Ag in Fm3̄m, No. 225, ε_[110] = +2%, uniaxial; DFT-PBEsol; volume: 16.7 Å³ per atom [expt.: unstrained Ag (Fm-3m): volume 17.05 Å³/atom (293 K, diffraction)]
AlCa₄Ga₂ in R3̄m, No. 166; r2SCAN-L; volume: 27.3 Å³ per atom
Ba₃BeN₂Se in P4/mmm, No. 123; mBEEF; volume: 25.9 Å³ per atom
GeSi7C2 in R3m, -1% biaxial strain in the (0001) plane; OFR2; volume: 16.1 Å³ per atom
KRuSe₂ in R3m, No. 160; mBEEF; volume: 23.0 Å³ per atom
CdPb₂S₃ in Cmcm, No. 63; DFT-r2SCAN; volume: 24.7 Å³ per atom
CaNa₄Sb₂ in R3̄m, No. 166; DFT-r2SCAN; volume: 28.5 Å³ per atom
CuInPd₂ in Fm3̄m, No. 225; DFT (LDA); volume: 14.6 Å³ per atom
As₃In₇P₂Sb₂ in R3m, No. 160; GFN1-xTB (tight binding); volume: 29.3 Å³ per atom
InP2O4Br in P4/mmm; DFT-HSE06; volume: 12.8 Å³ per atom
F₆LiRu in P312, No. 149, (112̄0) in-plane biaxial strain of +1%; DFT-r2SCAN; volume: 12.0 Å³ per atom
RbK2H3 in Immm; DFT-r2SCAN; volume: 25.3 Å³ per atom
Mn₂O₆SnZn in R3, No. 146; DFT-PBEsol; volume: 10.6 Å³ per atom
GePdS₂Se in C2/m, No. 12; rVV10; volume: 23.1 Å³ per atom
LiSe3S5 in P1; BEEF-vdW (remark: doubtful: this method may have relaxed the cell to another structure than the given one); volume: 25.1 Å³ per atom
CoInNi₂Sb in P3m1, No. 156; r2SCAN+rVV10; volume: 15.2 Å³ per atom
Ba₂InSr in P4mm, No. 99; DFT-PBEsol; volume: 45.5 Å³ per atom
PSn in R3m, No. 160; r2SCAN+rVV10; volume: 26.7 Å³ per atom
AlGa₂InSb₄ in P4̄2m, No. 111; PET-MAD-S 1.6 (machine-learned potential); volume: 30.6 Å³ per atom
AlN in P4₂/mnm, No. 136, ε_[110] = +1.5%, uniaxial; PET-MAD-S 1.6 (machine-learned potential); volume: 10.9 Å³ per atom [expt.: unstrained AlN (P63mc): volume 10.43 Å³/atom (diffraction)]
In₂OSc₂ in R3̄m, No. 166; DFT-r2SCAN; volume: 18.7 Å³ per atom
Ir3Ga2B in Pmm2; DFT-r2SCAN; volume: 13.2 Å³ per atom
AgF₆GaSn in P3, No. 143, (0001) in-plane biaxial strain of +3%; PBEsol+D3(BJ) (remark: doubtful: this method may have relaxed the cell to another structure than the given one); volume: 12.8 Å³ per atom
AuCuO₆V₂ in R3, No. 146; OFR2 (remark: doubtful: it relaxed to a cell whose proportions differ from the given one's by over 8%); volume: 10.9 Å³ per atom
Bi₂MgO₆ in C2/m, No. 12; HISS+SOC; volume: 13.2 Å³ per atom
Ag2O3 in Fdd2; vdW-DF2; volume: 14.0 Å³ per atom [expt.: volume 12.36 Å³/atom (diffraction)]
TaNb3Ga4 in Cm; DFT-PBEsol; volume: 16.1 Å³ per atom
Ir₄MgY in F4̄3m, No. 216; HSE12s; volume: 16.9 Å³ per atom
K2AgSb in Cmcm, -2.25% uniaxial strain along [100]; WC; volume: 32.5 Å³ per atom [expt.: unstrained K2AgSb (C2221): volume 33.97 Å³/atom (diffraction)]
Ga₃In₃P₄Sb₂ in P3m1, No. 156; GAM; volume: 27.1 Å³ per atom
O₃W in P4̄2₁m, No. 113, (100) in-plane biaxial strain of -0.75%; TM; volume: 13.8 Å³ per atom [expt.: unstrained O3W (P21/c): volume 13.22 Å³/atom (diffraction)]
ClInO₃Sr₂ in P4/nmm, No. 129; vdW-DF-C09; volume: 17.4 Å³ per atom